formula & symmetry & case & functional & result & experiment \\
\hline
Ag1 S1 Tl1 & Cmme, orthorhombic & - & optB86b-vdW & volume 24.6 Å³ per atom & - \\
Au1 Fr3 Sn4 & Imm2, orthorhombic & - & r2SCAN meta-GGA & density 5.96 g/cm³; energy above competing phases 27 meV/atom & - \\
Ca3AuTl & I4mm & - & r2SCAN meta-GGA & formation energy -0.55 eV per atom & - \\
Mn7 O8 & Fm-3m, cubic & - & PBE+U & volume 11.9 Å³ per atom & - \\
O2 Pb1 Pd1 & Imma, orthorhombic & - & DFT (PBE) & volume 15.8 Å³ per atom & volume 15.05 Å³/atom (diffraction) \\
TcRhSi2 & Fm-3m & - & r2SCAN meta-GGA & magnetic moment 0.00 μB per atom & - \\
NaTlHg2F6 & R3 & - & r2SCAN+rVV10 & bulk modulus 70 GPa & - \\
Ag1 Al1 Ba2 S4 & P-1, triclinic & - & r2SCAN+rVV10 & density 4.40 g/cm³; energy above competing phases 51 meV/atom; cohesive energy 4.64 eV/atom & - \\
Mn1 O5 V2 & C2/c, monoclinic & - & r2SCAN+U & density 3.97 g/cm³ & - \\
orthorhombic-II ZrO$_2$ & - & compare: structure & DFT (PBEsol) & volume in PBEsol 9.94 Å³ per atom; formation energy in PBEsol -3.454 eV per atom & ZrO2 (P21/c): volume 11.88 Å³/atom (diffraction); ZrO2 (phase not stated): formation enthalpy -1101 kJ/mol (298 K) \\
Br4 Ge1 Sr1 & P2/m, monoclinic & - & r2SCAN+rVV10 & calculated band gap 2.83 eV & - \\
Li6 Os1 Sm1 & P4/nmm, tetragonal & - & r2SCAN meta-GGA & volume 21.2 Å³ per atom & - \\